According to r2SCAN meta-GGA, Yb3Pt4 (R-3) (remark: doubtful) has an a-axis lattice constant of 13.08 Å and a c of 5.636 Å. Measurements on it find a = 12.888, c = 5.629 Å (diffraction).
At the r2SCAN meta-GGA level, Al substituting for Fe in Ta3W2Fe (P4/mmm) (1 in 4) shows an a-axis lattice constant of 3.216 Å, a c of 9.443 Å, a doped-site bond distance d_avg, averaged over the 8 nearest neighbours of 2.768 Å and a ΔV/V (per-atom volumes) of 1.256 %.
At the r2SCAN meta-GGA level, BiTlF6 (R-3) shows an a-axis lattice constant of 5.407 Å and a c of 16.12 Å.
At the r2SCAN meta-GGA level, Ni substituting for Pd (9-fold site) in CaPd4Al6 (P-6m2) (1 in 12) shows an a-axis lattice constant of 7.209 Å, a c of 4.046 Å, a doped-site bond distance d_avg, averaged over the 9 nearest neighbours of 2.482 Å and a ΔV/V (per-atom volumes) of -1.290 %.
According to r2SCAN+D3(BJ), TaSn2S4Se2 (P-3m1) has an a-axis lattice constant of 3.619 Å and a c of 18.12 Å.
According to DFT (PBEsol), N substituting for O (3-fold site) in EuTaO4 (C2/c) (1 in 16) has an a-axis lattice constant of 7.051 Å, a lattice parameter b of 11.03 Å, a c of 5.094 Å, a mean dopant–nearest-neighbour distance of 1.986 Å and a ΔV/V (per-atom volumes) of 0.601 %.
According to r2SCAN+rVV10, a Rh(Si) center in InSiTe3 (P-31m) (1 out of 6) has an a-axis lattice constant of 7.058 Å, a c of 7.206 Å, a doped-site bond distance d_avg, averaged over the 4 nearest neighbours of 2.458 Å and a ΔV/V (per-atom volumes) of -0.970 %.
According to r2SCAN meta-GGA, a Cr(Ge) center in chalcopyrite ZnGeAs2 (I-42d) (1 out of 8) has an a-axis lattice constant of 5.672 Å, a c of 11.17 Å, a doped-site bond distance d_avg, averaged over the 4 nearest neighbours of 2.404 Å and a ΔV/V (per-atom volumes) of -0.306 %.
According to r2SCAN meta-GGA, Y2MgZn23 (Cm) has an a-axis lattice constant of 10.17 Å, a lattice parameter b of 8.843 Å and a c of 10.15 Å.
At the r2SCAN meta-GGA level, Sr8Pt4Cu12PbAs15 (I-4m2) shows an a-axis lattice constant of 8.783 Å and a c of 19.98 Å.
According to r2SCAN meta-GGA, Al substituting for In in In2SbBi (P-4m2) (1 in 16) has an a-axis lattice constant of 4.684 Å, a c of 6.645 Å, a doped-site bond distance d_avg, averaged over the 4 nearest neighbours of 2.742 Å and a ΔV/V (per-atom volumes) of -1.124 %.
At the r2SCAN meta-GGA level, a Sb(S) center (site 2 of 3) in Ag3PS4 (Pmn21) (1 out of 16) shows an a-axis lattice constant of 7.699 Å, a lattice parameter b of 6.795 Å, a c of 6.650 Å, a mean dopant–nearest-neighbour distance of 2.524 Å and a ΔV/V (per-atom volumes) of 1.420 %.
According to DFT (PBEsol), an Os(Fe) center (next to 4 Fe and 4 Si) in gupeiite (Fe3Si) (1 out of 24) has an a-axis lattice constant of 5.556 Å, a doped-site bond distance d_avg, averaged over the 8 nearest neighbours of 2.471 Å and a ΔV/V (per-atom volumes) of 1.487 %.
At the r2SCAN meta-GGA level, Co3Pd2CuSe8 (R3m) shows an a-axis lattice constant of 7.080 Å and a c of 17.97 Å.
At the r2SCAN meta-GGA level, a Cd(Ga) center (site 2 of 2) in Ga3AlSb4 (I222) (1 out of 9) shows an a-axis lattice constant of 3.158 Å, a lattice parameter b of 7.737 Å, a c of 15.50 Å, a doped-site bond distance d_avg, averaged over the 6 nearest neighbours of 3.074 Å and a ΔV/V (per-atom volumes) of 0.931 %.
At the r2SCAN meta-GGA level, Mg2SiO4 (I41/amd) shows an a-axis lattice constant of 5.694 Å and a c of 8.051 Å.